Calculated properties

Task: estimate the DFT (PBEsol) result for AlN2Sc [R3m] (uniaxial strain ε = -1.6% along [1-100]).
Answer: average volume per atom 12.2 Å³/atom

Q: What does BLYP give for CsCl-type AlCo (biaxially strained by +1.5% in the (111) plane)?
A: The average volume per atom is 12.2 Å³/atom.

Q: What does DFT (PBEsol) give for RbS2Y [R-3m] (biaxially strained by +1.6% in the (0001) plane)?
A: The average volume per atom is 27.0 Å³/atom.
In the lab, unstrained RbS2Y (R-3m) shows a volume of 26.95 Å³/atom (302 K, diffraction).

Task: estimate the rigid-ion Morse (force field) result for rutile SnO2 [P42/mnm] (-2% biaxial strain in the (001) plane).
Answer: average volume per atom 11.6 Å³/atom
In experiments on unstrained SnO2 (P42/mnm), the volume is 11.92 Å³/atom (diffraction).

Task: estimate the r2SCAN meta-GGA result for B2 RuTi [Pm-3m] (under an applied pressure of 3 GPa).
Answer: average volume per atom 14.2 Å³/atom
Measurements on RuTi (Pm-3m) at ambient pressure find a volume of 14.47 Å³/atom (diffraction).

Task: estimate the r2SCAN meta-GGA result for PdS [P42/mmc].
Answer: average volume per atom 18.8 Å³/atom
As measured, PdS (P42/m) has a volume of 17.08 Å³/atom (diffraction).

Q: What does r2SCAN meta-GGA give for B2 HfRu [Pm-3m]?
A: The average volume per atom is 16.9 Å³/atom.
Experimentally, it has a volume of 16.90 Å³/atom (diffraction).

Q: What does PET-OMAD-S (machine-learned potential) give for rhombohedral Al4C3 (under an applied pressure of 10 GPa)?
A: The average volume per atom is 10.9 Å³/atom.
In the lab, Al4C3 (R-3m) at ambient pressure shows a volume of 11.42 Å³/atom (diffraction).

Task: estimate the GFN1-xTB (tight binding) result for AlGaInP3 [P3m1].
Answer: average volume per atom 23.2 Å³/atom

Task: estimate the DFT (PBEsol) result for AgMo3 [Cmmm].
Answer: average volume per atom 15.6 Å³/atom

Task: estimate the DFT (PBEsol) result for Bi2Mg2Sr [P-3m1].
Answer: average volume per atom 31.4 Å³/atom

Task: estimate the DFT (PBEsol) result for K2S [Fm-3m] (uniaxial strain ε = +3% along [111]).
Answer: average volume per atom 33.4 Å³/atom
Experimentally, unstrained K2S (Fm-3m) has a volume of 33.65 Å³/atom (diffraction).

Task: estimate the MACE-MPA-0 (machine-learned potential) result for Cu2LaSi2 [I4/mmm].
Answer: average volume per atom 17.3 Å³/atom

Task: estimate the DFT (PBE) result for perovskite F3KMg [Pm-3m].
Answer: average volume per atom 13.3 Å³/atom
As measured, F3KMg (Pm-3m) has a volume of 12.67 Å³/atom (diffraction).

Task: estimate the PET-MAD-S 1.6 (machine-learned potential) result for SiSn [Imm2].
Answer: average volume per atom 28.6 Å³/atom

Q: What does PW91 give for wurtzite OZn (biaxially strained by -1.5% in the (0001) plane)?
A: The average volume per atom is 12.1 Å³/atom.
In experiments on unstrained OZn (P63mc), the volume is 11.90 Å³/atom (293 K, diffraction).

Task: estimate the DFT-LDA result for PdSr [Cmcm].
Answer: average volume per atom 25.1 Å³/atom

Task: estimate the r2SCAN meta-GGA result for Cd3Pb [Pm-3m].
Answer: average volume per atom 24.6 Å³/atom

Task: estimate the DFT (PBEsol) result for HfWN2 [P-6m2].
Answer: average volume per atom 10.8 Å³/atom

Task: estimate the r2SCAN meta-GGA result for GeNbTa [P3m1].
Answer: average volume per atom 18.2 Å³/atom

Q: What does PET-OMAD-S (machine-learned potential) give for Al2Ta3W3 [R32]?
A: The average volume per atom is 16.1 Å³/atom.

Q: What does DFT (PBE) give for I4K3Rb [Pm-3m]?
A: The average volume per atom is 48.2 Å³/atom.

Q: What does r2SCAN meta-GGA give for rock-salt OSr?
A: The average volume per atom is 17.3 Å³/atom.
In experiments on it, the volume is 17.19 Å³/atom (298 K, diffraction).

Q: What does r2SCAN meta-GGA give for zinc-blende BeSe [F-43m] (uniaxial strain ε = -1.5% along [111])?
A: The average volume per atom is 17.1 Å³/atom.